Simulation summary

| compound | symmetry | system | method | result | observed |
|---|---|---|---|---|---|
| Mg2SiO4 | Fd-3m | - | rigid-ion Morse (force field) | volume per atom 9.7 Å3/atom | volume 9.36 Å³/atom (diffraction) |
| monoclinic AgAu₃Cu₁₀Mg₂ | Cm | - | r2SCAN | mass density 10.11 g/cm³; mean distance to the closest neighbouring atom 2.524 Å; a 10.57 Å; lattice constant b 8.104 Å; lattice constant c 5.504 Å; conventional unit-cell parameter β 105.6 deg | - |
| hexagonal AgBi₂CuO₄ | P-6m2 | - | EV93 | relative permittivity ε_r (electronic contribution, averaged over directions) 6.099; long-wavelength refractive index n_∞ averaged over polarisation directions 2.470 | - |
| Mo2SnSi | R3m | - | r2SCAN | N(E) within ~0.2 eV of E_F 0.737 states/eV per atom; average v_F 3.560 10⁵ m/s | - |
| orthorhombic MoNb₅ | Cmmm | pressure: 16 GPa | PBEsol | volume per atom 15.9 Å3/atom | - |
| hexagonal Co₄PdPt₃ | P-6m2 | - | PBEsol | N(E) within ~0.2 eV of E_F 1.007 states/eV per atom; spin polarization near E_F -67.08 %; maximum local spin moment 1.903 μ_B | - |
| tetragonal ordered In₀.₇₅Ga₀.₂₅P | I-42m | - | r2SCAN | Hill-averaged shear modulus G_H 39.34 GPa; isotropic Young's modulus in the Voigt–Reuss–Hill (VRH) scheme 99.91 GPa; single-crystal elastic constant C11 107.5 GPa; single-crystal elastic constant C12 54.63 GPa; single-crystal elastic constant C13 55.07 GPa | - |
| orthorhombic CGeSi | Ima2 | pressure: 4.5 GPa | HSE06 | volume per atom 12.9 Å3/atom | - |
| rhombohedral AuInSe₂ | R-3m | - | PBEsol | N(E) within ~0.2 eV of E_F 0.110 states/eV per atom; single-crystal elastic constant C11 56.66 GPa; single-crystal elastic constant C12 30.03 GPa; single-crystal elastic constant C13 45.87 GPa; single-crystal elastic constant C33 200.3 GPa; single-crystal elastic constant C44 3.05 GPa | - |
| Zn2GaAl | Pmma | - | PBEsol | min. optical phonon freq. at Γ (imag. as negative) 49.49 cm-1 | - |
| Sc4RuCo3 | P4/mmm | - | rMS-RPBEl | E_f -0.37 eV atom⁻¹ | - |
| rhombohedral AlGdH₆ | R-3m | in the PrAlH₆ lattice | WC | maximum local spin moment 6.920 μ_B | - |